As measured, NaBr (Fm-3m) has a volume of 26.64 Å³/atom (diffraction). GGA-PBEsol gives B2 NaBr a cell volume per atom of 24.4 A^3/atom.

PET-OMat-S (machine-learned potential) predicts that Co1 Ni2 Ru1 Si8 (space group P4mm) ((001) in-plane biaxial strain of -1%) has a cell volume per atom of 13.6 A^3/atom.

When ZnTe (P63mc) is measured, the volume is 27.59 Å³/atom (diffraction). r²SCAN gives hexagonal ZnTe (space group P63mc) a cell volume per atom of 28.6 A^3/atom.

MACE-MPA-0 (machine-learned potential) predicts that CrNi6Al (space group P4/mmm) has a cell volume per atom of 11.2 A^3/atom.

GGA-PBE gives Al2 Co1 Cu1 (space group Fm-3m) a cell volume per atom of 12.4 A^3/atom.

As measured, PbTiO3 (P4mm) has a volume of 12.67 Å³/atom (158 K, diffraction). r²SCAN+rVV10 gives cubic PbTiO3 (space group Pm-3m) a cell volume per atom of 12.1 A^3/atom.

vdW-DF-C09 predicts that Ag1 Cu1 In1 Ir1 (space group Pmmm) ((001) in-plane biaxial strain of -2.25%) has a cell volume per atom of 15.3 A^3/atom.

rev-vdW-DF2 gives O4 Sn3 Zn1 (space group C2/m) a cell volume per atom of 17.1 A^3/atom.

In the lab, Al (Fm-3m) shows a volume of 16.41 Å³/atom (diffraction). PW91 predicts that Al (space group R-3c) has a cell volume per atom of 17.2 A^3/atom.

Experiment gives CaO (Fm-3m) a volume of 13.95 Å³/atom (298 K, diffraction). rSCAN predicts that rock salt CaO (space group Fm-3m) has a cell volume per atom of 13.8 A^3/atom.

GGA-PBE gives Ba1 O2 S1 Sn1 (space group P4/mmm) (at 2.5 GPa) a cell volume per atom of 18.1 A^3/atom.

GGA-PBEsol predicts that Al2 As3 In4 Sb3 (space group P3m1) has a cell volume per atom of 29.6 A^3/atom.

SevenNet-0 (machine-learned potential) gives Au1 Cu1 Sn8 (space group C222) (-0.5% uniaxial strain parallel to [010]) a cell volume per atom of 25.4 A^3/atom.

GGA-PBE predicts that Ge1 O8 Ti2 Zr1 (space group P2) has a cell volume per atom of 12.2 A^3/atom.

SevenNet-0 (machine-learned potential) gives GaBSb2 (space group P3m1) a cell volume per atom of 23.0 A^3/atom.

Experimentally, As1 Co1 (Cmcm) has a volume of 13.43 Å³/atom (diffraction). DFT-LDA predicts that As1 Co1 (space group P63/mmc) has a cell volume per atom of 12.9 A^3/atom.

GGA-PBE predicts that Ti3CoCGe2 (space group Fd-3m) has a cell volume per atom of 13.1 A^3/atom.

GGA-PBE gives alpha-Na2IrO3 ((001) in-plane biaxial strain of -3%) a cell volume per atom of 11.3 A^3/atom.

GFN1-xTB (tight binding) predicts that C1 Ge4 Si5 (space group R3m) ((0001) in-plane biaxial strain of +2%) has a cell volume per atom of 21.1 A^3/atom.

GGA-PBEsol predicts that In2GaScSb4 (space group P3m1) has a cell volume per atom of 33.3 A^3/atom.

r²SCAN gives As2 Ge1 S2 Te2 (space group Imm2) a cell volume per atom of 25.3 A^3/atom.

Experiment gives unstrained VO (Fm-3m) a volume of 8.57 Å³/atom (diffraction). MACE-MPA-0 (machine-learned potential) gives rock salt VO (space group Fm-3m) ((110) in-plane biaxial strain of -3%) a cell volume per atom of 10.6 A^3/atom.

In experiments on SrS (Fm-3m), the volume is 27.27 Å³/atom (diffraction). r²SCAN predicts that rock-salt SrS (space group Fm-3m) has a cell volume per atom of 27.7 A^3/atom.

EAM (force field) predicts that Cu1 Ni1 (space group C2/m) has a cell volume per atom of 11.3 A^3/atom.

GGA-PBE predicts that LaFeSi (space group I41md) has a cell volume per atom of 20.8 A^3/atom.

PET-OMAD-S (machine-learned potential) gives C6 Li1 (space group P6/mmm) ((0001) in-plane biaxial strain of +1.5%) a cell volume per atom of 8.6 A^3/atom.

In the lab, unstrained Cr1 F2 (P21/c) shows a volume of 12.96 Å³/atom (diffraction). GGA-PBEsol predicts that Cr1 F2 (space group P21/c) (+0.75% uniaxial strain parallel to [100]) has a cell volume per atom of 13.0 A^3/atom.

GGA-PBE gives Co1 Pt1 Si1 (space group F-43m) a cell volume per atom of 14.0 A^3/atom.

GGA-PBEsol gives Al3 Pt5 (space group Pbam) a cell volume per atom of 14.4 A^3/atom.

GGA-PBE predicts that Ge1 Si1 (space group R-3m) has a cell volume per atom of 22.1 A^3/atom.

Experimentally, C1 W1 (P-6m2) has a volume of 10.32 Å³/atom (diffraction). rev-vdW-DF2 gives C1 W1 (space group R3m) a cell volume per atom of 10.5 A^3/atom.

Measurements on unstrained Na1 Nb1 S2 (P63/mmc) find a volume of 17.81 Å³/atom (diffraction). CHGNet 0.3.0 (machine-learned potential) gives Na1 Nb1 S2 (space group P63/mmc) ((11-20) in-plane biaxial strain of -1.5%) a cell volume per atom of 17.8 A^3/atom.